First-principles data

When monoclinic Y5Mo2O12 (C2) is calculated with r2SCAN+U, the density is 5.48 g/cm³ and the energy above competing phases is -6 meV/atom. We ran r2SCAN on Ta2CN (P4/mmm) and found that its density is 14.83 g/cm³, its energy above competing phases is 178 meV/atom, its cohesive energy is 7.92 eV/atom and its states at Fermi level is 0.36 per eV per atom. When monoclinic CoNbO4 (C2/m) is calculated with r2SCAN, the energy of formation is -2.20 eV/atom. We ran r2SCAN on B2 LuRh and found that its density is 12.46 g/cm³, its energy above competing phases is -164 meV/atom, its cohesive energy is 5.90 eV/atom and its states at Fermi level is 0.322 per eV per atom. When rhombohedral CuFeO3 (R-3) is calculated with PBE0, the theoretical least direct gap is 2.64 eV, the density is 5.75 g/cm³ and the energy above competing phases is 157 meV/atom. When orthorhombic Hg2BeTe3 (Cmc21) is calculated with HSE06, the theoretical least direct gap is 1.22 eV. We ran r2SCANh on orthorhombic Tl2SnO3 (Pnma) and found that its energy of formation is -1.27 eV/atom. We ran r2SCAN, at 300 K with vibrations on orthorhombic Ca2HfO4 (Pbam) and found that its volume at 300 K with vibrations by r2SCAN is 13.27 Å³ per atom. When orthorhombic CaTi2SnO6 (Amm2) is calculated with HSE06, the theoretical least direct gap is 2.87 eV and the theoretical band gap with spin-orbit coupling is 2.87 eV. When the (001) face of orthorhombic Ho3Pd3Ga8 (Immm) is calculated with r2SCAN, the surface energy is 1.30 J/m2. We ran r2SCAN+rVV10 on orthorhombic Hg2CdSe2S (Cmc21) and found that its energy of formation is -0.39 eV/atom. When BiTeO4 (Cc) is calculated with G₀W₀@r2SCAN, the theoretical excess of the least direct gap over the band gap by G0W0, before the exciton is 0.07 eV. We ran r2SCAN, with independent particles on tetragonal Ac2HgO2 (I4/mmm) and found that its film's extinction coefficient k at 365 nm is 0.28 and its film's refractive index n at 365 nm is 1.93. We ran r2SCAN on the (10-1) face of monoclinic Na3Zn2SbO6 (C2/m) and found that its surface energy is 0.82 J/m2. When tetragonal SmTiGe (I4/mmm) is calculated with r2SCAN, the volume is 22.1 Å³/atom. Experiment gives SmTiGe (I4/mmm) a volume of 21.49 Å³/atom (diffraction). When orthorhombic Ni8AlSi2 (Immm) is calculated with r2SCAN, the bulk modulus is 206 GPa. We ran HSE06 on monoclinic YMoN3 (C2/c) and found that its lattice thermal conductivity in its best direction at 300 K by the Boltzmann equation in HSE06 is 9.79 W/(m K). When monoclinic SrTcN3 (C2/c) is calculated with HSE06, the theoretical band gap is 2.57 eV. We ran HSEsol on cubic Nd3Cu3Sb4 (I-43d) and found that its volume is 22.4 Å³/atom. We ran r2SCAN+rVV10 on the (114) face of chalcopyrite ZnGeSb2 and found that its surface energy is 0.71 J/m2. We ran HSE06 on orthorhombic Cu2CdSiTe2Se2 (Fmm2) (temperature: 300) and found that its lattice thermal conductivity in its best direction at 300 K by the Boltzmann equation in HSE06 is 3.37 W/(m K), its mean lattice thermal conductivity with one isotope of each element at 300 K by the Boltzmann equation in HSE06 is 3.07 W/(m K), its share of the heat-carrying phonons' scattering that is by four-phonon collisions at 300 K by the Boltzmann equation in HSE06 is 15.0 %, its free path beyond which half of the heat is carried at 300 K by the Boltzmann equation in HSE06 is 107.1 nm, its lattice thermal conductivity along a at 300 K by the Boltzmann equation in HSE06 is 3.07 W/(m K) and its lattice thermal conductivity along b at 300 K by the Boltzmann equation in HSE06 is 3.37 W/(m K). When elpasolite Cs2LiTmCl6 is calculated with r2SCAN, the shear modulus is 13 GPa and the Young's modulus is 32 GPa. When tetragonal Ba3In2O5Te (P4/mmm) is calculated with r2SCAN, the volume is 19.8 Å³/atom. When TiB (Pnma) (gap: HSE06) is calculated with Meep, on r2SCAN, the mask's difference in best focus between two pitches is 7.7 nm and the contrast of the mask's dense lines is 93.9 %. We ran r2SCAN+rVV10 on triclinic CsTe4Se2 (P1) and found that its lattice thermal conductivity along a at 300 K by the Boltzmann equation in r2SCAN is 0.28 W/(m K), its lattice thermal conductivity along b at 300 K by the Boltzmann equation in r2SCAN is 0.20 W/(m K), its lattice thermal conductivity along c at 300 K by the Boltzmann equation in r2SCAN is 0.25 W/(m K), its free path beyond which half of the heat is carried at 300 K by the Boltzmann equation in r2SCAN is 7.5 nm, its mean lattice thermal conductivity with one isotope of each element at 300 K by the Boltzmann equation in r2SCAN is 0.24 W/(m K) and its share of the heat-carrying phonons' scattering that is by four-phonon collisions at 300 K by the Boltzmann equation in r2SCAN is 15.0 %. We ran PET-OMat scaled to r2SCAN, in a cluster expansion on structures that the potential relaxed and DFT didn't on orthorhombic Tb3Cu4Sn2Ge2 (Immm) (pair: Ge Sn) and found that its disordering temperature by a learned potential's cluster expansion, scaled to DFT is 1610 K, its share of antisites at 1000 K by a learned potential's cluster expansion, scaled to DFT is 9.4 % and its ordering energy by a learned potential's cluster expansion, scaled to DFT is 35 meV per atom. When Ruddlesden–Popper Sr3V2O7 (double counting: following, kelvin: 600) is calculated with r2SCAN+DMFT at 600 K, paramagnetic, the paramagnet's gap by DMFT is 0.0 eV. When Ti3GeO8 (Cmmm) is calculated with TASK, the theoretical excess of the least direct gap over the band gap in TASK is 0.00 eV. We ran RPBE on tetragonal TiNi6Zn (P4/mmm) (compare: mixture) and found that its volume in RPBE is 11.94 Å³ per atom, its formation energy in RPBE is -0.295 eV per atom and its largest moment on an atom in RPBE is 0.24 μB. We ran derived from displacements and Berry phases for the dielectric response (r2SCAN+U) on triclinic ZnNi9O10 (P-1) and found that its mean frequency of the polar vibrations is 351 cm⁻¹. When LaAg10Al2 (Fmmm) is calculated with r2SCAN, the bulk modulus is 94 GPa. When tetragonal In2MoO6 (P42/mnm) is calculated with HSE06, the net moment is 0.00 μB/atom.